DFT results

Nb<sub>4</sub>RhPt<sub>3</sub> intermetallic in C2/m, monoclinic, (112) surface plane, outermost layer Nb<sub>4</sub>RhPt<sub>3</sub>, subsurface Nb<sub>4</sub>RhPt<sub>3</sub>
functional: DFT (r2SCAN)
surface energy per unit area: 2.4 J/m²

barium copper oxide (Ba<sub>3</sub>Cu<sub>2</sub>O<sub>5</sub>) in Immm, orthorhombic, (001) surface plane, outermost layer BaO, subsurface CuO
functional: DFT (r2SCAN)
calculated surface bandgap E<sub>g</sub>: 0.90 eV

Hf<sub>0.5</sub>Mn<sub>0.5</sub>B<sub>2</sub> in P6/mmm, hexagonal, statistically disordered mixed crystal
functional: DFT (r2SCAN)
volume per atom: 9 Å^3/atom

manganese iron telluride (MnFeTe<sub>2</sub>) in P-4m2, tetragonal
functional: hybrid DFT (HSE06)
calculated electronic band gap of a single layer: 1.73 eV

chalcopyrite BeGeAs<sub>2</sub>, As self-interstitial
functional: r²SCAN with HSE06 band edges
(0/1+) CTL above the VBM: 0.36 eV
(0/1+) CTL below the CBM: 0.94 eV
(1−/0) CTL above the VBM: 0.66 eV
(1−/0) CTL below the CBM: 0.63 eV

lanthanum beryllium aluminum sulfide (La<sub>3</sub>BeAlS<sub>7</sub>) in P6<sub>3</sub>, hexagonal, (10-10) surface plane, outermost layer a half layer of Al, subsurface S, from the bulk band edges
functional: DFT (r2SCAN)
CBM depth below vacuum: 2.9 eV

barium niobium oxide (Ba<sub>4</sub>Nb<sub>2</sub>O<sub>9</sub>) in P6<sub>3</sub>/m, hexagonal, Nb-site Mo
functional: r²SCAN with HSE06 band edges
remark: further charges may be stable; Its formation energy is below zero at every Fermi level, so either the crystal takes up this defect in bulk, or a competing phase that would limit it isn't listed
unpaired-electron count n<sub>unp</sub> at a net charge of +1: 0.00
unpaired-electron count n<sub>unp</sub> at a net charge of 0: 1
unpaired-electron count n<sub>unp</sub> at a net charge of -1: 0.00

monoclinic Cu<sub>2</sub>GeS<sub>3</sub> in Cc, monoclinic
functional: DFT (r2SCAN)
ΔE<sub>f</sub>: -0.4 eV atom⁻¹
measured: formation enthalpy = -214 kJ/mol (by electromotive force measurements)

NpOI in P4/nmm, tetragonal, (001) surface plane, outermost layer I, subsurface Np, from the bulk band edges
functional: r²SCAN+rVV10
ionisation energy: 4.5 eV

samarium cobalt silicide (SmCoSi<sub>2</sub>) in Cmcm, orthorhombic, (110) surface plane, outermost layer Sm, subsurface Si
functional: DFT (r2SCAN)
shift of the outer Sm atoms toward the vacuum, relative to the slab midplane: -0.19 angstrom

Ba<sub>3</sub>Te<sub>2</sub>O<sub>9</sub> in P6<sub>3</sub>/mmc, hexagonal, O-site C, 6h position, fractional coordinates 0.86, 0.71, 0.25
functional: hybrid DFT (HSE06)
(2+/4+) CTL above the VBM: 1.76 eV
(2+/4+) CTL below the CBM: 2.73 eV
(1+/2+) CTL above the VBM: 3.28 eV
(1+/2+) CTL below the CBM: 1.21 eV

beta-TeO<sub>3</sub>, Te self-interstitial, μ<sub>i</sub> fixed by the host's decomposition phases
functional: r²SCAN with HSE06 band edges
E<sub>f</sub>(q = +6, E<sub>F</sub> = E<sub>VBM</sub>): -5.61 eV
E<sub>f</sub>(q = +5, E<sub>F</sub> = E<sub>VBM</sub>): -5.04 eV
E<sub>f</sub>(q = +4, E<sub>F</sub> = E<sub>VBM</sub>): -4.45 eV

TiAs in P63/mmc, (10-11) surface, ending in half a plane of As over As and Ti
functional: DFT (r2SCAN)
surface energy per unit area: 1.4 J/m²

keatite (SiO<sub>2</sub>), (100) surface plane, outermost layer O, subsurface Si and O, from the bulk band edges
functional: hybrid DFT (HSE06)
ionisation energy: 9.6 eV
measured: SiO2 (amorphous): ionisation energy = 9.4 eV

WMoSe4 in Cmm2, Se vacancy, site 4e at 0 0.12 0.33
functional: r²SCAN+rVV10 with HSE06 band edges
unpaired-electron count n<sub>unp</sub> at a net charge of 0: 0.00
unpaired-electron count n<sub>unp</sub> at a net charge of -1: 1

magnesium cobalt silicide (MgCo<sub>2</sub>Si) in P4/mmm, tetragonal, (100) surface plane, outermost layer MgSi, subsurface 2 Co and, on the other side, outermost layer 2 Co, subsurface MgSi
functional: DFT (r2SCAN)
mean E<sub>surf</sub>: 2.43 J/m²
azimuthally averaged mean surface stress (tensile > 0): 1.0 N/m